DFT results

r2SCAN gives tetragonal Au4O3 (space group I41/amd) a density of 12.03 g/cm³, a mean distance to the nearest neighbour of 2.068 Å, a lattice constant a of 6.788 Å, a lattice constant c of 10.02 Å and a mean distance from the Au site to its first shell of neighbours of 2.110 Å.

r2SCAN gives tetragonal BaGa4Ge3 (space group P4/mmm) a density of 6.027 g/cm³, a mean distance to the nearest neighbour of 2.693 Å, a lattice constant a of 4.895 Å, a lattice constant c of 7.292 Å and a mean distance from the Ge site to its first shell of neighbours of 2.703 Å.

HSE06 predicts that rhombohedral LaNaO2 (space group R-3m) has a density of 4.030 g/cm³, a mean distance to the nearest neighbour of 2.217 Å, a lattice constant a of 3.753 Å, a lattice constant c of 19.65 Å and a mean distance from the Na site to its 2 nearest neighbours of 2.140 Å.

r2SCAN predicts that tetragonal CuAl3As2Se2 (space group P-4m2) has a density of 4.221 g/cm³, a mean distance to the nearest neighbour of 2.431 Å, a lattice constant a of 3.973 Å, a lattice constant c of 11.27 Å and a mean distance from the Al site to its 4 nearest neighbours of 2.442 Å.

PBEsol gives cubic MgIn3O (space group Pm-3m) a density of 5.839 g/cm³, a mean distance to the nearest neighbour of 2.590 Å, a lattice constant a of 4.783 Å and a mean distance from the In site to its 2 nearest neighbours of 2.392 Å.

r2SCAN gives tetragonal MgYLa2O (space group P4/mmm) a density of 5.288 g/cm³, a mean distance to the nearest neighbour of 2.684 Å, a lattice constant a of 5.218 Å, a lattice constant c of 4.693 Å and a mean distance from the La site to its 2 nearest neighbours of 2.609 Å.

r2SCAN predicts that Zr3C (space group R-3c) has a density of 6.219 g/cm³, a mean distance to the nearest neighbour of 2.307 Å, a lattice constant a of 5.744 Å, a lattice constant c of 16.02 Å and a mean distance from the C site to its 6 nearest neighbours of 2.307 Å.

r2SCAN predicts that In2Ga2TiN5 (space group R3m) has a density of 6.106 g/cm³, a mean distance to the nearest neighbour of 1.990 Å, a lattice constant a of 3.336 Å, a lattice constant c of 41.23 Å and a mean distance from the Ti site to its 4 nearest neighbours of 2.015 Å.

r2SCAN gives cubic Zr4BN3 (space group Pm-3m) a density of 6.872 g/cm³, a mean distance to the nearest neighbour of 2.328 Å, a lattice constant a of 4.656 Å and a mean distance from the Zr site to its 6 nearest neighbours of 2.328 Å.

r2SCAN gives monoclinic Li2LaScTe4 (space group P2/m) a density of 5.029 g/cm³, a mean distance to the nearest neighbour of 3.026 Å, a lattice constant a of 7.481 Å, a lattice constant b of 4.367 Å, a lattice constant c of 7.595 Å and a β of the conventional cell of 109.6 °.

PBEsol gives hexagonal ordered In0.875Al0.125 (space group P-6m2) a density of 6.980 g/cm³, a mean distance to the nearest neighbour of 3.233 Å, a lattice constant a of 6.513 Å, a lattice constant c of 5.379 Å and a mean distance from the In site to its 12 nearest neighbours of 3.271 Å.

r2SCAN gives trigonal MoGeAs (space group P3212) a density of 8.615 g/cm³, a mean distance to the nearest neighbour of 2.702 Å, a lattice constant a of 4.835 Å, a lattice constant c of 6.955 Å and a mean distance from the As site to its 10 nearest neighbours of 2.757 Å.

r2SCAN gives Ga3Al4N7 (space group R3m) a density of 4.545 g/cm³, a mean distance to the nearest neighbour of 1.903 Å, a lattice constant a of 3.129 Å, a lattice constant c of 53.67 Å and a mean distance from the N site to its 4 nearest neighbours of 1.917 Å.

r2SCAN predicts that rhombohedral PtNiSi4 (space group R-3m) has a density of 6.950 g/cm³, a mean distance to the nearest neighbour of 2.365 Å, a lattice constant a of 3.961 Å, a lattice constant c of 19.32 Å and a mean distance from the Pt site to its 8 nearest neighbours of 2.473 Å.

PBEsol gives SrCdCu4O6 (space group Pmm2) a density of 6.120 g/cm³, a mean distance to the nearest neighbour of 1.955 Å, a lattice constant a of 3.956 Å, a lattice constant b of 10.63 Å, a lattice constant c of 3.550 Å and a mean distance from Sr to its 8 nearest neighbours of 2.644 Å.

r2SCAN gives tetragonal AlSb (space group P42/mnm) a density of 3.974 g/cm³, a mean distance to the nearest neighbour of 2.663 Å, a lattice constant a of 7.529 Å, a lattice constant c of 4.386 Å and a mean distance from the Sb site to its 4 nearest neighbours of 2.680 Å. When AlSb (F-43m) is measured, the density is 4218 kg/m³ (298 K).

rVV10 predicts that orthorhombic Pb2SO (space group Pmc21) has a density of 7.653 g/cm³, a mean distance to the nearest neighbour of 2.506 Å, a lattice constant a of 5.475 Å, a lattice constant b of 5.928 Å, a lattice constant c of 6.183 Å and a mean distance from O to its 4 nearest neighbours of 2.557 Å.

r2SCAN predicts that MgHfF6 (space group Fm-3m) has a density of 4.184 g/cm³, a mean distance to the nearest neighbour of 1.980 Å and a lattice constant a of 7.952 Å. Experimentally, it has a = 7.916 Å (single crystal, 301 K, single-crystal X-ray diffraction).

r2SCAN gives triclinic HgGaAlTe2SSe (space group P1) a density of 5.479 g/cm³, a mean distance to the nearest neighbour of 2.458 Å, a lattice constant a of 5.959 Å, a lattice constant b of 6.124 Å, a lattice constant c of 6.907 Å and a mean distance from S to its 3 nearest neighbours of 2.427 Å.

r2SCAN gives monoclinic Ba2Cu2HfSe4S (space group Cm) a density of 6.261 g/cm³, a mean distance to the nearest neighbour of 2.562 Å, a lattice constant a of 14.06 Å, a lattice constant b of 4.077 Å, a lattice constant c of 9.552 Å and a β of the conventional cell of 116.0 °.

PBEsol predicts that rhombohedral Ta2NbWS6 (space group R3) has a density of 8.051 g/cm³, a mean distance to the nearest neighbour of 2.420 Å, a lattice constant a of 5.679 Å, a lattice constant c of 18.41 Å and a mean distance from the S site to its 4 nearest neighbours of 2.448 Å.

r2SCAN+D3(BJ) predicts that monoclinic ordered ZrS0.5Se0.5Te (space group Pm) has a density of 5.502 g/cm³, a mean distance to the nearest neighbour of 2.695 Å, a lattice constant a of 6.432 Å, a lattice constant b of 3.858 Å, a lattice constant c of 6.674 Å and a β of the conventional cell of 90.15 °.

r2SCAN gives monoclinic Fe2CoPd3 (space group P2/m) a density of 9.983 g/cm³, a mean distance to the nearest neighbour of 2.656 Å, a lattice constant a of 4.592 Å, a lattice constant b of 2.704 Å, a lattice constant c of 6.567 Å and a β of the conventional cell of 92.01 °.

r2SCAN gives monoclinic ordered In0.75Al0.25P0.75As0.25 (space group Cm) a density of 4.489 g/cm³, a mean distance to the nearest neighbour of 2.478 Å, a lattice constant a of 13.70 Å, a lattice constant b of 4.130 Å, a lattice constant c of 7.162 Å and a β of the conventional cell of 99.97 °.

r2SCAN gives rhombohedral Ti2V3Cu (space group R-3m) a density of 6.028 g/cm³, a mean distance to the nearest neighbour of 2.579 Å, a lattice constant a of 4.843 Å, a lattice constant c of 12.70 Å and a mean distance from the Cu site to its 6 nearest neighbours of 2.536 Å.

r2SCAN gives tetragonal LaPd2B2C (space group I4/mmm) a density of 7.929 g/cm³, a mean distance to the nearest neighbour of 1.959 Å, a lattice constant a of 3.959 Å, a lattice constant c of 10.30 Å and a mean distance from the Pd site to its 4 nearest neighbours of 2.264 Å. In the lab, it shows a = 3.95, c = 10.24 Å (polycrystal, powder X-ray diffraction).

r2SCAN gives trigonal Na2RhO2F (space group P-3m1) a density of 5.006 g/cm³, a mean distance to the nearest neighbour of 2.170 Å, a lattice constant a of 3.139 Å, a lattice constant c of 7.772 Å and a mean distance from the Na site to its 6 nearest neighbours of 2.312 Å.

PBEsol predicts that MgCrCl6 (space group R-3) has a density of 2.894 g/cm³, a mean distance to the nearest neighbour of 2.306 Å, a lattice constant a of 5.975 Å, a lattice constant c of 16.09 Å and a mean distance from the Cl site to its 2 nearest neighbours of 2.390 Å.

r2SCAN predicts that tetragonal CuCd2GaS4 (space group I-4) has a density of 4.647 g/cm³, a mean distance to the nearest neighbour of 2.359 Å, a lattice constant a of 5.622 Å, a lattice constant c of 10.99 Å and a mean distance from the Cd site to its 4 nearest neighbours of 2.545 Å.

r2SCAN predicts that MgMoPd6 (space group P4/mmm) has a density of 10.51 g/cm³, a mean distance to the nearest neighbour of 2.732 Å, a lattice constant a of 3.905 Å, a lattice constant c of 7.866 Å and a mean distance from the Mo site to its 12 nearest neighbours of 2.735 Å.

r2SCAN gives orthorhombic Ba2SrNa (space group Cmmm) a density of 2.765 g/cm³, a mean distance to the nearest neighbour of 4.186 Å, a lattice constant a of 6.325 Å, a lattice constant b of 6.329 Å, a lattice constant c of 11.56 Å and a mean distance from the Na site to its 14 nearest neighbours of 4.441 Å.

r2SCAN predicts that orthorhombic HfSn2 (space group Cmcm) has a density of 10.14 g/cm³, a mean distance to the nearest neighbour of 2.969 Å, a lattice constant a of 4.133 Å, a lattice constant b of 15.71 Å, a lattice constant c of 4.197 Å and a mean distance from the Sn site to its first shell of neighbours of 3.009 Å.